DFT (PBEsol) predicts that a (100)-oriented surface of cubic Ca$_{3}$Ir$_{4}$Ge$_{4}$ (I$\bar{4}$3m, #217) has a surface energy γ of 1.41 J/m².
HSE06 hybrid DFT gives tetragonal AgIn$_{3}$Sb$_{2}$Te$_{2}$ (P$\bar{4}$m2, #115) a calculated minimum direct energy gap of 0.39 eV and a calculated energy gap including spin-orbit interaction of 0.16 eV.
r2SCAN meta-GGA predicts that a (110)-oriented surface of orthorhombic Mg$_{6}$Pb$_{2}$Si (Immm, #71) has an IP of 3.42 eV.
r2SCAN meta-GGA predicts that the (215) surface of Mg4Ag5Cd (P4/mmm) (remark: perhaps lowered by a distortion) has a surface energy γ of 1.00 J/m².
r2SCAN meta-GGA gives a neutral missing O atom (v$_{\mathrm{O}}$) in monoclinic barium bismuthate (C2/m, #12) a change in total supercell magnetisation on introducing a vacancy of 0.00 μ_B.
HSE06 hybrid DFT predicts that CdZn4Se4S (Imm2) has a calculated E$_{gap}$ of 2.30 eV.
r2SCAN meta-GGA predicts that the (112) surface of GdNiGa2 (Cmcm) has a work function φ of 3.86 eV.
r²SCAN+rVV10 gives a (210)-oriented surface of cubic Hg$_{2}$Ru$_{2}$O$_{7}$ (Fd$\bar{3}$m, #227) a surface energy γ of 1.38 J/m².
r²SCAN+rVV10 gives delta-tungstic oxide a density ρ of 7.52 g/cc, a formation energy ΔE$_{cp}$ relative to the most competing phases of -55 meV atom⁻¹ and a cohesion energy of 6.57 eV/atom. Experiment gives it a density of 7.16 g/cm³ (triclinic) and a cohesive energy of 6.3084 eV per atom (triclinic, 0 K).
r2SCAN meta-GGA predicts that imiterite Ag$_{2}$HgS$_{2}$ has a volume per atom of 20.8 Å3/atom. Experimentally, it has a volume of 20.34 Å³/atom (diffraction).
r2SCAN meta-GGA predicts that the (001) surface of KGd(CO3)2 (C2/c) has an IP of 6.62 eV.
r2SCAN meta-GGA gives a dilute Ge solute in Al2Ti5N3 (R-3m) an enthalpy of solution of Ge of -0.82 eV, a ΔH$_{sol}$(Ge) at saturation of 0.23 eV and a ΔV per Ge atom of -2.6 Å^3.